Calculated properties

Calculations on Ni2Cu3Al (Pm) (+1.2% biaxial strain in the (001) plane) with EAM (force field) yield a volume of 12.5 Å3/atom.
Calculations on Co5Pd3 (P-6m2) with PBE yield a density of states N(E) averaged over approximately EF ± 0.2 eV of 1.083 states/eV per atom, a spin polarisation near the Fermi level of -57.42 % and a maximum spin magnetic moment on a single atom of 1.855 μ_B.
Calculations on ordered Sc0.5Al0.5N (P4/mmm) (P = 9 GPa) with PBE (remark: doubtful) yield a total (electronic + ionic) dielectric constant of 58.9.
With SCAN, we obtain for Co2Si (Pnma) a density of states N(E) averaged over approximately EF ± 0.4 eV of 0.582 states/eV per atom, a spin polarisation near the Fermi level of -24.87 % and a maximum spin magnetic moment on a single atom of 1.023 μ_B.
With PET-MAD-S 1.6 (machine-learned potential), we obtain for CsAlSeTe (Fmmm) (under uniaxial strain of +3% in the [010] direction) a strain energy of 1.881 meV per atom and a uniaxial stress (tension positive) of 0.565 GPa.
Calculations on ordered Ge0.5Si0.5O2 (Cmmm) (biaxial ε∥ = -2%, (100) plane) with rigid-ion Morse (force field) yield a volume of 8.7 Å3/atom.
With PBE, we obtain for GaN (gallium nitride) a bulk modulus K of 171 GPa. In the lab, it shows a bulk modulus of 210 GPa (wurtzite, 300 K, adiabatic, from the measured elastic constants).
With PBE, we obtain for rhombohedral GaLaO3 (R-3c) (+1.2% biaxial strain in the (0001) plane) a strain energy of 3.685 meV per atom and a mean biaxial stress (tension positive) of 4.008 GPa.
With r²SCAN+D3(BJ), we obtain for In2B2P3As (Pm) (remark: doubtful: it includes the strain energy of another functional's geometry) a ΔHf of 0.14 eV atom⁻¹.
With r²SCAN+rVV10, we obtain for MgCdGe2O4 (Pm) (remark: doubtful: it includes the strain energy of another functional's geometry) a ΔHf of -1.59 eV atom⁻¹.
Calculations on an atomically thin sheet of BiSbS3 (ΔL/L0 = +1.5% along the in-plane direction orthogonal to a shortest lattice vector, other dimensions clamped) with PBE (remark: doubtful) yield an E_vac − E_VBM of 6.13 eV.
Calculations on LaLuAl2O6 (lanthanum lutetium aluminum oxide) (P4/nbm) with PBE+D3(BJ) yield a CBM effective mass of 0.66 m0.
Calculations on ZrO2 (zirconium oxide) (P42/nmc) with PET-OMat-S (machine-learned potential) (remark: without LO-TO splitting) yield a highest Γ-point phonon frequency of 621 cm^-1. In experiments on it, the highest zone-centre phonon is 648 cm⁻¹ (tetragonal, powder, Raman spectroscopy).
With rev-vdW-DF2, we obtain for AlP (aluminum phosphide) (P63/mmc) a volume of 25.1 Å3/atom.
Calculations on HgBrI (P-4m2) with HSE06 yield a calculated minimum direct band gap of 1.796 eV. Experiment gives HgBrI (alloy, Cmc21) a band gap of 2.7 eV (approximate absorption edge from UV-vis diffuse reflectance).
With RPBE, we obtain for Mo2ZrN3 (molybdenum zirconium nitride) (P-6m2) a calculated energy band gap of 0.00 eV.
Calculations on In (I-43d) (biaxial ε∥ = -1%, (001) plane) with LDA yield a calculated energy band gap of 0.00 eV. Measurements on unstrained In (I4/mmm) find a band gap of 0 eV (a metal, no gap).
Calculations on MoReS2Te2 (Imm2) (-1% biaxial strain in the (010) plane) with PBEsol yield a calculated energy band gap of 0.00 eV.
Calculations on WSnTe4 (tungsten tin telluride) (P-6m2) with rev-vdW-DF2 yield a density of states N(E) averaged over approximately EF ± 0.2 eV of 0.390 states/eV per atom.
With GW (G0W0@PBE), we obtain for rutile HfO2 (P42/mnm) (+3.6% biaxial strain in the (001) plane) a calculated energy band gap of 5.35 eV. Experiment gives HfO2 (phase not stated) a band gap of 6.0 eV (gate oxide).
Calculations on ordered Ta0.5Nb0.5C (R-3m) (in the unit cell of TaMoC2) with rSCAN yield a density of states N(E) averaged over approximately EF ± 0.2 eV of 0.306 states/eV per atom and an average vF of 8.026 10⁵ m/s.
With PBEsol, we obtain for ordered W0.5Mo0.5O3 (P4cc) a length of lattice vector a of 5.197 Å, a lattice parameter c of 7.949 Å, a D_calc of 5.813 g/cm^3, an average nearest-neighbor distance ⟨dNN⟩ of 1.815 Å, a minimum distance from O to its nearest neighbors of 1.715 Å and a longest O–neighbour distance in the first coordination sphere of 1.901 Å.
Calculations on ordered Hf0.5Ti0.5O2 (Pc) (in the unit cell of HfZrO4) with PBE yield a harmonic mean of the directional hole effective masses of 1.214 m0.
Calculations on Pb2NiWO6 (lead nickel tungsten oxide) (I4/m) with PBE (remark: doubtful) yield a CBM effective mass of 0.73 m0.